Simulation summary

triclinic BeLiBO3 (#2) | DFT-HSE06 | computed minimum vertical gap between the valence and conduction bands 8.30 eV
hexagonal Ir3FeY2 (#194) | DFT-r2SCAN | elastic shear modulus 67 GPa | Young modulus 179 GPa
monoclinic Au2Y5 (#15), (11-1) facet | DFT-r2SCAN | work function Φ 3.0 eV
monoclinic C6H5OF (#4), (11-2) facet | r2SCAN+rVV10 | surface energy 0.2 J m-2
tetragonal Rh2NiO4 (#141) | DFT-r2SCAN | volumetric mass density 7.12 g/cm³ | energy relative to competing phases 44 meV per atom | E_coh 4.77 eV atom⁻¹
SrCa2Ti2O7 (Cmc21) | DFT-r2SCAN | atomic volume 12 A^3/atom
tetragonal CdMgSi2P4 (#82), (100) facet | DFT-r2SCAN | surface energy 1.1 J m-2
rhombohedral CrCaF6 (#148) | the RPA on the spins' coupling (on r2SCAN+U's orbitals) (remark: too small to rank the orders) | E_AFM − EFM (RPA) 0.0 meV per magnetic atom
tetragonal BeMgSi2P4 (#82) | DFT-HSE06 | computed minimum vertical gap between the valence and conduction bands 1.96 eV
monoclinic NbAs2 (#12) | DFT-r2SCAN | E_f -0.6 eV atom⁻¹
tetragonal Ni3Co4 (#139), (001) facet | DFT-r2SCAN | work function Φ 4.6 eV
rhombohedral Ca4Se3Cl2 (#166) | r2SCAN+rVV10 | area-normalized exfoliation energy 12.9 meV Å⁻²
trigonal Bi2Sr5Se2S6 (#164) | HSE06, with r2SCAN's spin-orbit correction | computed bandgap of the PV cell absorber 0.80 eV
ZnTe, without spin polarization | DFT-r2SCAN | E_f -0.6 eV atom⁻¹; vs measured: ZnTe (cubic, F-43m): formation enthalpy = -120 kJ/mol, or -0.622 eV/atom
orthorhombic ZrHfSb (#62), (101) facet | DFT-r2SCAN | surface energy 1.4 J m-2
SrNb2O6 (C2/c) | G0W0 with spin-orbit coupling | computed band-gap energy 5.0 eV; vs measured: SrNb2O6 (P21/c): band gap = 4.18 eV (powder, UV-vis diffuse reflectance absorption edge)
orthorhombic Pd4Ho3Ge4 (#71) | DFT-r2SCAN | atomic volume 18 A^3/atom; vs measured: volume = 17.97 Å³/atom (diffraction)
tetragonal In3AgP2Te2 (#115) | r2SCAN+rVV10 | elastic shear modulus 20 GPa | Young modulus 54 GPa
B1 SrS | the RPA on a second structure type (on r2SCAN's orbitals) | relative energy of the zincblende structure in the random-phase approximation 368 meV per atom | unsigned energy difference vs. the zinc blende polymorph (RPA) 368 meV per atom
tetragonal Al2CdAu7 (#139), (114) facet | DFT-r2SCAN | surface energy 0.9 J m-2
monoclinic C14H9N2Cl (#4) | r2SCAN+D4 | elastic shear modulus 5 GPa | Young modulus 14 GPa
monoclinic TiK2S3 (#15) | DFT-r2SCAN | atomic volume 27 A^3/atom
orthorhombic Co2LaH6 (#65), (111) facet | DFT-r2SCAN | IP 4.0 eV
La4MgMo2O12 (P-1) | r2SCAN+U | maximum atomic magnetic moment μ_max 0.49 Bohr magnetons | saturation magnetic polarisation Js 0.00 T | energy of the lowest non-ferromagnetic order relative to the ferromagnetic state -1.3 meV per magnetic atom
monoclinic VTi2O4 (#15) | r2SCAN+U | E_f -2.8 eV atom⁻¹
PrCo2In (Pmma) | DFT-PBEsol (remark: 4f moments left out; the magnetic order is undecided) | net magnetization 0.5 μ_B/atom
8H-ZnS (#186) | DFT-HSE06 | computed minimum vertical gap between the valence and conduction bands 3.39 eV; vs measured: band gap = 3.83 eV (8H)
perovskite PuCrO3 | r2SCAN+U (remark: the magnetic order is undecided) | maximum atomic magnetic moment μ_max 4.42 Bohr magnetons | saturation magnetic polarisation Js 1.02 T | energy of the lowest non-ferromagnetic order relative to the ferromagnetic state -46 meV per magnetic atom
orthorhombic Sr2BN2Cl (#62), (100) facet | DFT-r2SCAN | surface energy 0.3 J m-2
monoclinic Bi4Pb7Se13 (#12) | r2SCAN+rVV10 | volumetric mass density 7.87 g/cm³ | energy relative to competing phases 6 meV per atom | E_coh 3.36 eV atom⁻¹; vs measured: density = 7.96 g/cm³ (monoclinic, single crystal, 298 K, X-ray density)
Ca3CoMnO6 (C2/c) | r2SCAN+U | net magnetization 0.0 μ_B/atom
γ-NaBH4 | DFT-r2SCAN | net magnetization 0.0 μ_B/atom